{"formula": "Cd₂HgS₂Se", "sg": "No. 36", "xc": "HSE06+D3", "calculated least direct gap [eV]": 1.44, "calculated band gap with spin-orbit coupling [eV]": 1.39, "density [g/cm³]": 6.13, "energy above competing phases [meV/atom]": 21}
{"formula": "InBr", "sg": "Cmcm", "xc": "HSE06+D3", "calculated least direct gap [eV]": 1.61, "calculated band gap with spin-orbit coupling [eV]": 1.21, "density [g/cm³]": 5.27, "energy above competing phases [meV/atom]": -1, "experimental value": "smallest direct gap = 2.33 eV (2 K, polarised reflection), band gap = 2.13 eV (an indirect exciton gap, at 2 K, by wavelength-modulated absorption, on a single crystal), density = 4.98 g/cm³"}
{"formula": "GdNaO₂", "sg": "No. 166", "xc": "hybrid DFT (HSE06)", "calculated least direct gap [eV]": 5.64, "calculated band gap with spin-orbit coupling [eV]": 5.56}
{"formula": "Ag₂Al₂Be₃Te₈Zn", "sg": "No. 1", "xc": "hybrid DFT (HSE06)", "calculated least direct gap [eV]": 2.71}
{"formula": "Ba₂HfSe₄", "sg": "No. 64", "xc": "hybrid DFT (HSE06)", "calculated least direct gap [eV]": 1.79, "calculated band gap with spin-orbit coupling [eV]": 1.58}
{"formula": "ordered Rb₀.₅K₀.₅Si", "sg": "No. 112", "xc": "hybrid DFT (HSE06)", "calculated least direct gap [eV]": 1.89}
{"formula": "Al₂GeMgO₆", "sg": "No. 148", "xc": "hybrid DFT (HSE06)", "calculated least direct gap [eV]": 5.10, "calculated band gap with spin-orbit coupling [eV]": 5.08}
{"formula": "BaKNaO₂", "sg": "No. 11", "xc": "hybrid DFT (HSE06)", "calculated least direct gap [eV]": 4.19}
{"formula": "AsS₆Sc₅", "sg": "No. 2", "xc": "hybrid DFT (HSE06)", "calculated least direct gap [eV]": 1.32, "calculated band gap with spin-orbit coupling [eV]": 1.15}
{"formula": "BiO₇TlY₂", "sg": "No. 2", "xc": "hybrid DFT (HSE06)", "calculated least direct gap [eV]": 2.71}
{"formula": "AgAsMoO₆", "sg": "No. 33", "xc": "hybrid DFT (HSE06)", "calculated least direct gap [eV]": 3.30, "calculated band gap with spin-orbit coupling [eV]": 3.17}
{"formula": "ordered In₀.₂₅Ga₀.₇₅N", "sg": "No. 8", "xc": "hybrid DFT (HSE06)", "calculated least direct gap [eV]": 2.22, "calculated band gap with spin-orbit coupling [eV]": 2.22, "experimental value": "In0.25Ga0.75N (alloy, wurtzite, P63mc): band gap = 2.71 eV (film, spectroscopic ellipsometry)"}
{"formula": "Cu₂O₄W", "sg": "No. 15", "xc": "r2SCAN+U+rVV10", "calculated least direct gap [eV]": 1.85, "experimental value": "Cu2O4W (P1): band gap = 1.97 eV (powder, diffuse reflectance)"}
{"formula": "MnO₄Ti", "sg": "No. 65", "xc": "r2SCANh", "calculated least direct gap [eV]": 1.59, "density [g/cm³]": 4.75, "energy above competing phases [meV/atom]": 19}
{"formula": "O₁₂SW₃", "sg": "No. 1", "xc": "HSE06+D3", "calculated least direct gap [eV]": 2.70, "calculated band gap with spin-orbit coupling [eV]": 2.63, "density [g/cm³]": 6.31, "energy above competing phases [meV/atom]": 33}
{"formula": "BiAlB2O6", "sg": "C2/c", "xc": "hybrid DFT (HSE06)", "calculated least direct gap [eV]": 4.99}